Co$_{2}$CaNaO$_{4}$ (P2/m) was studied in r2SCAN, where its crystallographic density D$_{x}$ equals 4.91 g/cc and its cohesive energy equals 4.78 eV atom⁻¹.

ThMgN$_{2}$ (P3m1) was studied in r²SCAN+rVV10, averaged at 300 K, where its mean hole effective mass m$_{h}$* equals 0.74 m₀.

TlCsCO$_{3}$ (P3m1) was studied in r2SCAN, where its net magnetization equals 0.00 μ_B/atom.

Within r²SCAN+rVV10, In$_{2}$LaLiI$_{6}$ (R3) is found to have a V/N of 41.2 Å³/atom.

LiPS$_{4}$ (C2/m) was studied in r2SCAN, where its V/N equals 24.8 Å³/atom.

In the lab, NbKO3 (Amm2) shows an electronic permittivity of 4.69. Within r2SCAN, NbKO$_{3}$ (R3) is found to have an ε$_{elec}$ from r2SCAN of 4.35.

VNa$_{3}$OS$_{3}$ (Cmc2$_{1}$) (gap: HSE06, wavelength: 589, thickness: 500) was studied in r²SCAN+rVV10, where its computed Kane energy parameter of the lowest vertical band-to-band transition equals 0.50 eV.

Experiment gives MoMgO4 (C2/m) a formation enthalpy of -329.9 kcal/mol (298 K). MoMgO$_{4}$ (Cmcm) was studied in r²SCAN+rVV10, where its ΔE$_{f}$ equals -2.51 eV atom⁻¹.

In the lab, GaSe (P-6m2) shows a volume of 24.14 Å³/atom (diffraction). epsilon-GaSe was studied in rev-vdW-DF2, where its V/N equals 25.0 Å³/atom.

ScTa2C3 (P-3m1) was studied in PBEsol, where its ΔE$_{f}$ equals -0.75 eV atom⁻¹.

Within HSE06, TaSnAlSrO$_{6}$ (R3m) is found to have a computed band gap E$_{g}$ of 3.41 eV.

Ga$_{2}$MnSe$_{4}$ (I-4) was studied in r²SCAN+rVV10, where its crystallographic density D$_{x}$ equals 4.92 g/cc, its formation energy ΔE$_{cp}$ relative to the most competing phases equals -10 meV per atom and its cohesive energy equals 3.68 eV atom⁻¹.

Within r²SCAN+rVV10, InSbSe (P3m1) is found to have a crystallographic density D$_{x}$ of 5.55 g/cc, a formation energy ΔE$_{cp}$ relative to the most competing phases of 27 meV per atom and a cohesive energy of 3.12 eV atom⁻¹.

Within r²SCAN+rVV10, MoB$_{2}$O$_{6}$ (Cm) is found to have a net magnetization of 0.00 μ_B/atom.

VTaC$_{2}$ (R-3m) was studied in r2SCAN, where its planar-surface α$_{s}$ equals 42 %, its plasmonic figure of merit −ε′/ε″ at 633 nm equals 0.03, its spectral reflectance at 633 nm equals 49 %, its daylight transmittance at a film thickness of 10 nm equals 31 %, its polarised reflectance contrast ΔR at 633 nm equals 4 points and its ratio of the second-largest to the largest principal plasma energy equals 0.96.

Within r2SCAN, Al$_{3}$Au$_{2}$AgOs$_{2}$ (P4mm) is found to have a line resistivity at 8 nm linewidth and 300 K (square cross-section, r2SCAN) of 17.6 uOhm cm.